Simulation summary

1. cubic Ag7Al (Fm-3m), Si_Al, substituted fraction x = 1/4: AM05 density of states within about 0.4 eV of the Fermi level 0.249 states/eV per atom
2. chalcopyrite ZnSnSb2, Hf_Zn, substituted fraction x = 1/8: r²SCAN+rVV10 (remark: doubtful: it includes the strain energy of another functional's geometry) substitution energy 1.56 eV
3. tetragonal UPS (P4/nmm), neutral Vac_P, 24 atoms per supercell: HSE06 density of states within about 0.4 eV of the Fermi level 0.288 states/eV per atom, spin polarisation near the Fermi level 37.83 %, largest spin moment on one atom 2.137 μB
4. monoclinic Ga2STe2 (Cm): PBEsol shear modulus (Hill average) 17.97 GPa, Young's modulus (Hill average) 44.04 GPa, Poisson's ratio (Hill average) 0.226, longitudinal speed of sound in a polycrystal 3.160 km/s, transverse speed of sound in a polycrystal 1.881 km/s, elastic Debye temperature 204.4 K
5. MnPt4Fe2Co3 (P2/m): N12 calculated band gap 0.00 eV
6. RhCo2NiAl4 (R-3m), (10-10) surface, 5.9 Å film: PBEsol mean distance to the nearest neighbour 2.393 Å, distance between the film's outermost nuclei 4.669 Å, shortest distance between two atoms 2.269 Å
7. Tl2CuAsO4 (P21), neutral Tl vacancy (3-fold site), 32-atom cell: PBEsol net spin moment of the cell 1 μB, largest spin moment on one atom 0.205 μB
8. trigonal Cs2SiH6 (P-3m1): HSE06 formation energy -0.20 eV/atom
9. monoclinic MgSn4Te5 (C2/m): r2SCAN lattice constant a 7.721 Å, lattice constant b 4.457 Å, lattice constant c 18.35 Å
10. triclinic ordered CuAlTe0.75Se0.25S (P1): r2SCAN energy of mixing from CuAlSeS and CuAlTeS in the P-4 structure 4.774 meV/atom
11. LaScCu2O4 (C2/m): r2SCAN lattice constant a 6.146 Å, lattice constant b 3.549 Å, lattice constant c 11.40 Å, density 5.006 g/cm³, mean distance to the nearest neighbour 1.933 Å, mean distance from La to its 6 nearest neighbours 2.371 Å
12. tetragonal SrSeO4(001) surface (I41/a), slab thickness = 6.1 Å: PBEsol calculated band gap 3.78 eV
13. La3NOS2 (C2/m): N12 (remark: doubtful: it includes the strain energy of another functional's geometry) formation energy -2.30 eV/atom
14. trigonal GaAl5N6 (P3m1), C_N (site 5 of 6), 16.7% C-doped: HSE06 calculated gap between filled and empty levels 0.000 eV
15. tetragonal MgSc3Ni2(110) surface (P4/mmm), slab thickness = 4.4 Å: r2SCAN mean distance to the nearest neighbour 2.531 Å, distance between the film's outermost nuclei 2.308 Å, shortest distance between two atoms 2.423 Å
16. tetragonal Pt2AgS4 (I41/amd): r2SCAN lattice constant a 7.269 Å, lattice constant c 10.25 Å
17. monoclinic Zn3SeTe2(010) surface (Cc), slab thickness = 12.6 Å: r²SCAN+D4 surface energy 0.46 J/m2
18. CoPt3Ni3 (Imm2), (010) surface, 9.0 Å film: PBEsol work function 5.26 eV
19. Y2Cu6Al (P-3m1), (10-10) surface, 13.9 Å film: HSE06 (remark: doubtful: it includes the strain energy of another functional's geometry) surface energy 1.27 J/m2
20. HfVS2Te2, two-dimensional crystal: r2SCAN work function 5.39 eV
21. orthorhombic Ti4Ag2Al9Fe (Cmmm), middle pair: PBEsol density of states within about 0.4 eV of the Fermi level 0.553 states/eV per atom, spin polarisation near the Fermi level -12.76 %, net spin moment of the cell 3.463 μB, largest spin moment on one atom 1.946 μB
22. m-LaNbO4, Hf_Nb, substituted fraction x = 1/4: HSE06 (remark: doubtful: the cell isn't fully relaxed) calculated widest gap near the Fermi level 3.758 eV, calculated gap between filled and empty levels 0.829 eV, net spin moment of the cell 1 μB, largest spin moment on one atom 0.458 μB [measured: LaNbO4 (C2/c): optical gap = 4.35 eV (from a fit that allows for excitons, at an unstated temperature, by diffuse reflectance, on a powder)]
23. rhombohedral CdCN2 (R-3m), cadmium-site vanadium, 12.5% V-doped: HLE16 net spin moment of the cell 2.999 μB, largest spin moment on one atom 2.912 μB
24. cubic K2MnH6 (Fm-3m), Bi_Mn, substituted fraction x = 1/4: PBEsol (remark: doubtful: the run may have ended in a false, metastable or unconverged electronic or spin state) net spin moment of the cell 8.074 μB